Computed values

At the r²SCAN+rVV10 level, Na8PdBi7Sb2 (P4/mmm) shows an average volume per atom of 26.6 Å^3/atom.
According to r²SCAN+D4, beta-NbON has an average volume per atom of 10.6 Å^3/atom. In the lab, NbON (P21/c) shows a volume of 10.65 Å³/atom (diffraction).
According to r²SCAN+rVV10, tetragonal Mg2HgIn2 (I4/mmm) has an average volume per atom of 22.3 Å^3/atom.
At the r²SCAN level, monoclinic Ni2Zn3 (P21/m) shows an average volume per atom of 12.0 Å^3/atom.
At the r²SCAN level, tetragonal Rb2(N3)Cl (I4/mmm) shows an average volume per atom of 23.7 Å^3/atom.
According to r²SCAN+rVV10, rhombohedral Cs3Ge3SbCl12 (R3m) has an average volume per atom of 33.1 Å^3/atom.
At the r²SCAN+rVV10 level, rhombohedral Sr2Hg2Te (R-3m) shows an average volume per atom of 32.0 Å^3/atom.
According to r²SCAN, rhombohedral Y6Th9P16 (R-3m) has an average volume per atom of 25.2 Å^3/atom.
According to r²SCAN, rhombohedral Ba2AlNbO6 (R-3m) has an average volume per atom of 13.4 Å^3/atom.
According to HSE, monoclinic BiNbO4 (P2/c) has an average volume per atom of 13.2 Å^3/atom. In the lab, BiNbO4 (P-1) shows a volume of 13.55 Å³/atom (diffraction).
At the GGA-PBEsol level, monoclinic Ir2GeSi (P21/c) shows an average volume per atom of 14.8 Å^3/atom.
At the r²SCAN level, NaYTl2 (P4/mmm) shows an average volume per atom of 26.5 Å^3/atom.